Simulation summary

orthorhombic Cu5NiSn2 (Amm2); PET-OMat-S (machine-learned potential); average volume per atom: 14 Å3/atom
monoclinic PtNiSi2 (Pm); PBE; average volume per atom: 14 Å3/atom
Mg2Zn3O5 (R3m), -3% uniaxial strain along [0001]; SevenNet-0 (machine-learned potential); average volume per atom: 12 Å3/atom
orthorhombic Ta2CN (Pmmm), Pmmm atomic arrangement; PBE; average volume per atom: 11 Å3/atom
Cu2O (Pn-3m), +1.2% biaxial strain in the (111) plane; SevenNet-0+D3(BJ) (machine-learned potential); average volume per atom: 13 Å3/atom; vs experimental value: unstrained Cu2O (Pn-3m): volume 12.96 Å³/atom (diffraction)
rhombohedral MgZnSeTe (R3m); vdW-DF-cx; average volume per atom: 28 Å3/atom
rhombohedral TaBGe2 (R3m); PET-MAD-S 1.6 (machine-learned potential); average volume per atom: 15 Å3/atom
hexagonal FeNbS4 (P-6m2), (0001) plane strained biaxially by +3%; rev-vdW-DF2; average volume per atom: 18 Å3/atom
CsCl-type RuSi, uniaxial strain ∥ [110]: -3%; PBEsol; average volume per atom: 12 Å3/atom
hexagonal NiAg9 (P-6m2); MACE-MPA-0 (machine-learned potential); average volume per atom: 17 Å3/atom
tetragonal Fe13Co3 (P4/mmm), (001) plane strained biaxially by -3%; PBE; average volume per atom: 11 Å3/atom
monoclinic HfWTi2Si4 (Pm), uniaxial strain ∥ [100]: +1.6%; PET-MAD-S 1.6 (machine-learned potential); average volume per atom: 15 Å3/atom